DFT results

SevenNet-0 (machine-learned potential) gives Cu2InGaO4 [P-3m1] an elastic constant C44 of 13.66 GPa.
PBE+SOC gives a two-dimensional crystal of WSSe [#156] (1L) (remark: doubtful) an E_vac − E_CBM of 4.1 eV.
MACE-MPA-0 (machine-learned potential) gives ZnSiO3 [C2/m] a G_Hill of 53.55 GPa and an E_Hill of 145.0 GPa.
optB88-vdW gives the ScAl3N4 (010) surface [#8] (6.4 Å thick film) a calculated electronic band gap of 2.6 eV.
DFT-PBEsol gives the FeTeS (100) surface [#31] (3.6 Å thick film) (remark: doubtful) a surface energy γ of 0.9 J/m2.
DFT-PBE gives the (11-20) surface of Ge3Si2C3 [P3m1] (4.9 Å film) a vacuum work function of 4.5 eV.
DFT-r2SCAN gives a neutral Hf vacancy in SrHfSb2 [R-3m] (28-atom cell, from the pure elements) an energy of formation of 3.7 eV.
DFT-r2SCAN gives the 4H-C (0001) surface (H-terminated 16.5 Å slab) a calculated electronic band gap of 2.9 eV. Measurements on bulk C (diamond, Fd-3m) find a band gap of 5.5 eV.
DFT-HSE06 predicts that a neutral V_Cl center in Cs2CoNiCl6 [#164] (supercell of 30 atoms) (remark: doubtful) has a calculated largest gap near E_F of 1.309 eV.
DFT-PBEsol gives a S_Ge center (site 5 of 5) in SiGe [#8] (1-in-15 replacement) a unit cell dimension a of 6.831 Å, a b-axis lattice constant of 3.918 Å, a lattice parameter c of 16.10 Å, a mean dopant–neighbour distance over the 4 closest atoms of 2.436 Å and a volumetric strain based on volume per atom of -0.399 %.
DFT-PBE gives the zinc-blende InSb (110) surface (7.0 Å thick film) a surface energy γ of 0.4 J/m2.
DFT-PBEsol gives the Si-I (001) surface (H-terminated 9.5 Å slab) an E_vac − E_CBM of 3.9 eV.
DFT-PBE gives the EuGe2-type BaSi2 (11-20) surface (4.1 Å thick film) a vacuum work function of 3.3 eV.
DFT-PBE gives the Na3Ag2F5 (010) surface [#71] (9.7 Å thick film) a surface energy γ of 0.2 J/m2.
DFT-HSE06 predicts that an Au_Mg center in MgAl2S2Se2 [#166] (-2.4% biaxial strain in the (0001) plane (indexed on the ordered cell), 1 in 4) (remark: doubtful) has a calculated largest gap near E_F of 0.987 eV, a net spin magnetization integrated over the cell of 1 μB and a largest on-site spin moment of 0.296 μB.
HSE06@PBE gives a neutral V_O center (site 5 of 6) in La3YO6 [#156] (supercell of 30 atoms) a calculated largest gap near E_F of 3.780 eV and a calculated gap between the highest occupied and lowest unoccupied levels of 1.379 eV.